First-principles data

C$_{5}$H$_{4}$N$_{2}$O$_{2}$ (P2$_{1}$/m) was studied in LDA (remark: doubtful: this method may have relaxed the cell to another structure than the given one), where its calculated bandgap equals 2.3 eV.
Within HISS, C$_{4}$F$_{6}$ (R$\bar{3}$m) is found to have a calculated bandgap of 8.5 eV.
Within HSE06+D3, BiSnSe$_{3}$ (R$\bar{3}$) is found to have a calculated bandgap of 0.6 eV.
Within PBEsol, Al$_{7}$Ni$_{5}$ (Amm2) is found to have a calculated bandgap of 0.0 eV.
Within r2SCAN, Co$_{2}$Rh$_{3}$ (R$\bar{3}$m) is found to have a calculated bandgap of 0.0 eV.
Within r2SCAN0, C$_{8}$H$_{4}$Cr$_{2}$Se$_{8}$P$_{2}$ (Cmce) is found to have a calculated bandgap of 2.4 eV.
In3Al3Se2Te4 (Cm) (-0.5% biaxial strain in the (001) plane) was studied in HSE06+D3, where its calculated bandgap equals 1.9 eV.
Within HSEsol, Lu2S3 (Pnma) (on the lattice of Bi2S3) is found to have a calculated bandgap of 2.6 eV. In experiments on unstrained Lu2S3 (R-3c), the band gap is 3.44 eV (295 K, optical absorption edge).
Pt$_{9}$MnHf$_{2}$ (P4/mmm) was studied in BEEF-vdW, where its calculated bandgap equals 0.0 eV.
Within LDA, Zr2Pt2S3Se5 (Pm) (remark: doubtful: the gap is so narrow that the bands may be crossed or inverted) is found to have a calculated bandgap of 0.1 eV.
rubidium niobate (R3m) (on the lattice of KNbO3) was studied in HSE06, where its calculated bandgap equals 3.9 eV.
InBiSe$_{3}$ (R3m) was studied in HISS+SOC, where its calculated bandgap equals 0.8 eV. Experiment gives InBiSe3 (alloy, R-3m) a band gap of 0.85 eV (film, optical).
Sn$_{4}$Co (Ccce) was studied in PBEsol, where its calculated bandgap equals 0.0 eV.
Within PBE0-1/3, IrAsTe (Pmn2$_{1}$) is found to have a calculated bandgap of 1.9 eV.
LiAgIn2Se4 (Aem2) was studied in HSE06, where its calculated bandgap equals 0.7 eV.
Within HSE06, Ba2P2O5 (P4/mmm) is found to have a calculated bandgap of 0.0 eV.
Within GW (G₀W₀@PBEsol), C12H16NiO2S8 (P-1) (at 2 GPa) is found to have a calculated bandgap of 1.5 eV.
PbCa$_{2}$SrTe$_{4}$ (P2/m) was studied in HSE06, where its calculated bandgap equals 2.7 eV.
Within HSE06, hexagonal Al$_{4}$SiC$_{4}$ (at 3 GPa) is found to have a calculated bandgap of 2.0 eV. In experiments on Al4SiC4 (hexagonal wurtzite-type Al4SiC4, P63mc) at ambient pressure, the band gap is 2.5 eV (phase modulated spectroscopic ellipsometry).
Within PBEsol+SOC, Co$_{6}$WTa (I4mm) is found to have a calculated bandgap of 0.0 eV.
SnZnP$_{14}$ (Pnma) was studied in LAK, where its calculated bandgap equals 1.7 eV. Measurements on it find a band gap of 1.6 eV.
In$_{2}$Cu$_{2}$Pd$_{3}$ (R$\bar{3}$m) (+1% biaxial strain in the (0001) plane) was studied in HSE06, where its calculated bandgap equals 0.0 eV.
Within r2SCAN+SOC, SnSTe (P2/m) is found to have a calculated bandgap of 0.0 eV.
Zr4N2O5 (I4cm) (+2% biaxial strain in the (110) plane) was studied in HSE06, where its calculated bandgap equals 3.6 eV.